Benchmark for Rb2KRhF6 (Fm-3m)

Lattice constant a
- calculated, HSE06: 8.971 Å
- expt.: 8.876 Å (diffraction)

Volume
- calculated, SevenNet-l3i5+D3(BJ) (machine-learned potential): 18.1 Å³/atom
- calculated, r²SCAN+D3(BJ): 17.38 Å³/atom
- calculated, r2SCAN: 17.64 Å³/atom
- calculated, LDA: 16.23 Å³/atom
- calculated, HSE06: 18.05 Å³/atom
- calculated, MACE-MPA-0 (machine-learned potential): 18.62 Å³/atom
- calculated, PBEsol: 17.49 Å³/atom
- calculated, rev-vdW-DF2: 17.77 Å³/atom
- calculated, PBE: 18.63 Å³/atom
- expt.: 17.48 Å³/atom (diffraction)

Density
- calculated, PBE: 3.81 g/cm³
- calculated, HSE06: 3.92 g/cm³
- calculated, r2SCAN: 4.02 g/cm³
- expt.: 4.01 g/cm³ (elpasolite, powder)